{"formula": "ordered ZnSe0.5S0.5", "sg": "R3m", "case": "Zn-site Mn (Mn_{Zn}), 3a site at x = 0, y = 0, z = 0, growth conditions giving the lowest defect formation energy", "xc": "r²SCAN with HSE06 band edges", "defect formation energy at the valence band maximum (q = +2) [eV]": 1.04, "defect formation energy at the valence band maximum (q = +1) [eV]": 0.38, "defect formation energy at the valence band maximum (q = 0) [eV]": 0.27}
{"formula": "SrCa2O3", "sg": "P-3m1", "case": "Ca self-interstitial (Ca_{i}), at the defect's most favorable μ limit", "xc": "r²SCAN with HSE06 band edges", "remark": "further charges may be stable", "defect formation energy E^f for a mid-gap Fermi level [eV]": 2.82}
{"formula": "Ir2ZrIn", "sg": "I4/mmm", "xc": "r2SCAN meta-GGA", "N(EF) with SOC [per eV per atom]": 0.24}
{"formula": "BaLa2O4", "sg": "Fd-3m", "case": "O-site N (N_{O})", "xc": "HSE06 hybrid DFT", "ε(0/−) − Ev [eV]": 2.29, "Ec − ε(0/−) [eV]": 2.55}
{"formula": "rhombohedral LaAlO3", "sg": "R-3c", "case": "Hf on Al's site next to N on O's site", "xc": "PBE0", "metastable ε(2+/+) − Ev [eV]": 1.81, "metastable ε(+/0) − Ev [eV]": 1.75}
{"formula": "V4SiSe8", "sg": "F-43m", "xc": "HSE06 hybrid DFT", "calculated smallest direct gap [eV]": 0.92}
{"formula": "Ti4AuAlN2", "sg": "P-6m2", "case": "197Au Mössbauer spectrum", "xc": "r2SCAN meta-GGA", "Mössbauer quadrupole splitting of gold [mm/s]": -3.82, "electric field gradient (EFG) Vzz at gold nuclei [×10²¹ V/m²]": -36.0, "η of the EFG at Au": 0.00}
{"formula": "NiPd5Se", "sg": "P4/mmm", "xc": "r2SCAN meta-GGA", "electric field gradient (EFG) Vzz at nickel nuclei [×10²¹ V/m²]": 4.27, "η of the EFG at Ni": 0.43, "magnitude of e²qQ/h at the Ni site [MHz]": 16.7, "highest nuclear quadrupole resonance frequency of nickel [MHz]": 8.61, "electric field gradient (EFG) Vzz at selenium nuclei [×10²¹ V/m²]": -0.84, "η of the EFG at Se": 0.19}
{"formula": "Y2NbCo2", "sg": "Immm", "xc": "r²SCAN + SOC", "MCA constant [MJ/m³]": 0.33, "magnetic anisotropy energy (MAE) [meV per magnetic atom]": 0.10}
{"formula": "Y11Ir4Zn9", "sg": "Cmmm", "xc": "r2SCAN meta-GGA", "electric field gradient (EFG) Vzz at iridium nuclei [×10²¹ V/m²]": 19.3, "η of the EFG at Ir": 0.62, "magnitude of e²qQ/h at the Ir site [MHz]": 381, "highest nuclear quadrupole resonance frequency of iridium [MHz]": 202}
{"formula": "Fe(O2)F2", "sg": "P-1", "xc": "r²SCAN+U+rVV10 shifted to the HSE06 gap", "static index of refraction (electronic only)": 1.51, "ε∞": 2.30, "refractive index at a wavelength of 589 nm": 1.54, "Δn(λ → ∞)": 0.181, "birefringence at 589 nm": 0.217, "Abbe no.": 15}
{"formula": "Sc2AuAlC", "sg": "P4/mmm", "case": "197Au Mössbauer spectrum", "xc": "r2SCAN meta-GGA", "Mössbauer quadrupole splitting of gold [mm/s]": 0.99, "electric field gradient (EFG) Vzz at gold nuclei [×10²¹ V/m²]": 9.36, "η of the EFG at Au": 0.00}
{"formula": "TaFe2Ir", "sg": "P4/mmm", "xc": "r2SCAN meta-GGA", "electric field gradient (EFG) Vzz at iridium nuclei [×10²¹ V/m²]": 5.44, "η of the EFG at Ir": 0.00, "magnitude of e²qQ/h at the Ir site [MHz]": 107, "highest nuclear quadrupole resonance frequency of iridium [MHz]": 53.7}
{"formula": "Ba2YAg5S6", "sg": "C2/m", "xc": "GW (G0W0 from r²SCAN)", "calculated smallest direct gap [eV]": 2.68, "quasiparticle renormalization factor Z at the VBM": 0.76, "quasiparticle weight at the conduction band minimum": 0.80, "calculated electronic band gap Eg with SOC included [eV]": 2.68, "calculated lowest direct energy gap with spin–orbit effects [eV]": 2.68}
{"formula": "Sr2GdO4", "sg": "Pbam", "xc": "r2SCAN meta-GGA", "magnon stiffness [meV Å²]": 108, "exchange constant A [pJ/m]": 2.3}
{"formula": "WO2", "sg": "I41md", "lab value": "WO2 (P21/c): volume 11.09 Å³/atom (diffraction)", "xc": "r2SCAN meta-GGA", "atomic volume [Å³ per atom]": 11.2}
{"formula": "TlGeS2", "sg": "Pnma", "case": "interstitial H (H_{i})", "xc": "HSE06 hybrid DFT", "ε(+/−) − Ev [eV]": 1.65, "Ec − ε(+/−) [eV]": 0.46}
{"formula": "Pnnm FeSe2 (001) covered by Fdd2 Au2O3 (010)", "xc": "r²SCAN+rVV10 with HSE06 band edges", "hole barrier from Au2O3 into FeSe2 [eV]": -0.47, "electron barrier from FeSe2 into Au2O3 [eV]": 0.45}
{"formula": "NaAlSi3O8", "sg": "P-1", "case": "300 K", "xc": "r2SCAN meta-GGA", "median mean free path Λ of thermal energy carriers [nm]": 1.9, "median group velocity of heat-carrying phonons [km s⁻¹]": 2.2}
{"formula": "Fe2Pd3Pt4", "sg": "C2/m", "xc": "r²SCAN + SOC", "orbital moment μL of Fe for spins parallel to [1 0 −0.07] [μ_B]": 0.083, "m_orb(Fe) for M ∥ b [μ_B]": 0.081}
{"formula": "Rb2KHg3F12", "sg": "P-1", "xc": "r2SCAN meta-GGA", "formation energy per atom [eV atom⁻¹]": -1.91}
{"formula": "MnPt5Ge", "sg": "P4/mmm", "xc": "r2SCAN meta-GGA", "electric field gradient (EFG) Vzz at germanium nuclei [×10²¹ V/m²]": 0.65}
{"formula": "MgZnO2", "sg": "Pna21", "xc": "r2SCAN meta-GGA", "polaron-renormalised hole mass [m_0]": 9.5}
{"formula": "Ti5CrMn4", "sg": "P4/mmm", "xc": "r2SCAN meta-GGA", "formation energy per atom [eV atom⁻¹]": -0.09}
{"formula": "TiSn2O4", "sg": "P42/mbc", "case": "V on Ti's site, in the growth that favours it most", "xc": "r²SCAN with HSE06 band edges", "defect formation energy E^f for a mid-gap Fermi level [eV]": 0.12}
{"formula": "Ag8Au2Zn", "sg": "C2/m", "case": "Mössbauer hyperfine parameters of 197Au", "xc": "r2SCAN meta-GGA", "Mössbauer quadrupole splitting of gold [mm/s]": -0.23, "electric field gradient (EFG) Vzz at gold nuclei [×10²¹ V/m²]": -1.95, "η of the EFG at Au": 0.89}
{"formula": "double perovskite La2ZnPtO6", "case": "Pt antisite on the Zn site (Pt_{Zn}), at the defect's most favorable μ limit", "xc": "r²SCAN with HSE06 band edges", "remark": "further charges may be stable", "defect formation energy at the valence band maximum (q = +1) [eV]": 0.04}
{"formula": "La4SiO8", "sg": "Pnma", "case": "Si-site Al (Al_{Si}), at the defect's most favorable μ limit", "xc": "r²SCAN with HSE06 band edges", "remark": "further charges may be stable", "defect formation energy E^f for a mid-gap Fermi level [eV]": -0.55}
{"formula": "V3Cr2Au", "sg": "P4/mmm", "xc": "r²SCAN + SOC", "μ_orb of Cr (spins ∥ c) [μ_B]": -0.008, "orbital moment per Cr atom (M ∥ a) [μ_B]": -0.008}
{"formula": "LuPtGe", "sg": "Pnma", "xc": "r2SCAN meta-GGA", "electric field gradient (EFG) Vzz at platinum nuclei [×10²¹ V/m²]": 14.9, "η of the EFG at Pt": 0.12}
{"formula": "Y3Mg2RhIr2In", "sg": "Amm2", "xc": "r2SCAN meta-GGA", "η of the EFG at Rh": 0.13}
{"formula": "Ti3PtO", "sg": "I4/mcm", "xc": "r2SCAN meta-GGA", "elastic shear modulus [GPa]": 48.1, "Young modulus [GPa]": 133, "Poisson's ratio": 0.39, "elastic anisotropy index Aᵁ": 1.2}